Computed values

formula & symmetry & case & expt. & theory & remark & result \\
\hline
platinum telluride Pt$_5$Te$_4$ & P2$_1$/c & - & - & r2SCAN & - & incompressibility 124 GPa \\
NbTe2 & P21/m & no spin & NbTe2 (monoclinic, distorted octahedral, C2/m): density = 7.37 g/cm³ & r2SCAN+rVV10 & - & density 7.00 g/cm³; cohesive energy 4.41 eV atom⁻¹; density of states at the Fermi level 0.606 per eV per atom \\
Sr$_2$SiS$_4$ & P2$_1$/m & - & - & r2SCAN+rVV10 & - & cell volume per atom 24 Å³ per atom \\
ZrNbO4F & Cc & - & - & DD-r2SCANH with spin-orbit coupling & - & E$_g$^dir − E$_g$ (DD-r2SCANH) 0.20 eV \\
B3 MgTe & - & - & band gap = 3.5 eV (quoted in the Experimental column of Table 1) & DD-RSH-CAM with spin-orbit coupling & - & calculated band gap 3.8 eV \\
strontium hafnium oxide Sr$_4$HfO$_6$ & R$\bar{3}$c & sodium at an interstitial site (Na$_{i}$) & - & the study of a defect (r2SCAN, against HSE06's band edges) & - & formation energy of the defect with the Fermi level at mid-gap, under growth conditions that favour it 1.03 eV; formation energy of interstitial Na at mid-gap, referenced to elemental Na 1.03 eV \\
TlCu2TaS4 & Ama2 & neutral S vacancy & - & r2SCAN & - & net magnetic moment of the vacancy supercell relative to the pristine supercell 0.00 Bohr magnetons \\
CdSiP$_2$ & I$\bar{4}$2d & - & density = 4 g/cm³ (chalcopyrite) & r2SCAN+rVV10 & - & density 3.99 g/cm³; energy above the convex hull of competing phases -121 meV per atom; cohesive energy 3.59 eV atom⁻¹ \\
Rb$_6$OBr$_4$ & R$\bar{3}$c & (12$\bar{3}$2) slab & - & r2SCAN+rVV10 & - & surface energy σ 0.3 J/m^2 \\
GeMoO$_2$ & R$\bar{3}$m & - & - & r2SCAN+rVV10 & - & cell volume per atom 12 Å³ per atom \\
magnesium tantalum nitride MgTa$_2$N$_3$ & P6$_3$/mcm & - & - & LDA & - & incompressibility 311 GPa \\
hafnium aluminum carbide HfAl$_4$C$_4$ & P$\bar{3}$m1 & - & - & LDA & - & shear modulus 129 GPa; Young's modulus E 316 GPa \\
intermetallic CaLaCu$_4$ & Immm & (102) slab & - & r2SCAN & - & work function Φ 3.1 eV \\
zinc indium gallium oxide ZnInGaO$_4$ & Imma & (121) slab & - & r2SCAN & - & surface energy σ 1.4 J/m^2 \\
Mg2HgTe3 & Imm2 & - & - & the study of doping limits (r2SCAN+rVV10, against HSE06's band edges) & - & p-type doping limit relative to the valence band maximum 0.17 eV; upper limit of the Fermi level under n-type doping, measured down from the CBM 0.29 eV \\
ilmenite-type ZnTiO$_3$ & - & - & - & derived from HSE06, and from the study of self-trapping (r2SCAN, with the carrier's self-interaction removed), with any spin-orbit correction & - & calculated band gap (including any spin-orbit correction) minus the self-trapped electron level depth 3.46 eV \\
monoclinic Co4Al13 & C2/m & (010) surface, no spin & - & r2SCAN & - & work function Φ 4.3 eV \\
BaCoSiO4 & P63 & - & - & HSEsol & - & calculated lowest direct bandgap 4.27 eV; density 4.71 g/cm³; energy above the convex hull of competing phases 15 meV per atom \\
Sn(SCN)F & Pnma & gold at an interstitial site (Au$_{i}$) & - & the study of a defect (r2SCAN+rVV10, against HSE06's band edges) & - & formation energy of the defect with the Fermi level at mid-gap, under growth conditions that favour it 1.59 eV; interstitial formation energy at mid-gap (elemental reference) 1.59 eV \\
holmium scandium oxide Ho$_3$ScO$_6$ & R$\bar{3}$ & - & - & r2SCAN & - & shear modulus 71 GPa; Young's modulus E 186 GPa \\
potassium platinum sulfide KPt$_2$S$_3$ & P$\bar{3}$m1 & - & - & r2SCAN+rVV10 & - & net magnetic moment μ 0.0 μB per atom \\
WCu$_3$Si$_8$P$_{12}$ & P1 & - & - & r2SCAN & - & calculated band gap 0.0 eV \\
Ag8CdAl2 & C2/m & (51-1) surface & - & r2SCAN & on (51−1), O next to Al, H to Ag and Al & E$_{ads}$(dissociated H$_2$O, adjacent fragments, r2SCAN) -0.56 eV \\
YFe2SiC & Cmcm & - & - & r2SCAN+rVV10 & - & maximum magnetic moment on an individual atom 1.82 Bohr magnetons; net magnetization 0.00 T; abs(P(E$_F$)) 0.00 %; lowest energy among non-FM spin configurations, referenced to FM -112 meV per magnetic atom \\
strontium bismuth niobium oxide SrBi$_2$Nb$_2$O$_9$ & Cmc2$_1$ & - & - & r2SCAN & - & incompressibility 72 GPa \\
Na$_3$Zn$_2$SbO$_6$ & C2/m & - & - & r2SCAN & - & cell volume per atom 11 Å³ per atom \\
RaSr7Al12O24Se2 & R3m & - & - & r2SCAN & - & formation energy per atom -3.2 eV atom⁻¹ \\
B32 LiGa & - & (111) slab & - & r2SCAN & on (111), N next to Li, H to Ga & E$_{ads}$(dissociated NH$_3$, adjacent fragments, r2SCAN) -0.32 eV \\
Cu & - & - & shear modulus = 48.3 GPa (fcc), Young's modulus = 120 GPa (fcc) & r2SCAN & - & shear modulus 58 GPa; Young's modulus E 155 GPa \\
lanthanum molybdenum oxide La$_7$Mo$_7$O$_{30}$ & R$\bar{3}$ & - & - & r2SCAN+U & - & equilibrium crystal shape (ECS) flatness 1; percentage of total facet area from the dominant form in the equilibrium morphology 77 %; weighted surface energy γ̄ (Wulff shape) 0.59 J/m^2 \\
scandium molybdenum silicide ScMoSi & Pnma & (001) slab & - & r2SCAN & - & work function Φ 3.7 eV \\
intermetallic Rh$_2$AuSn$_4$ & C2/m & (510) slab & - & r2SCAN & - & surface energy σ 0.9 J/m^2 \\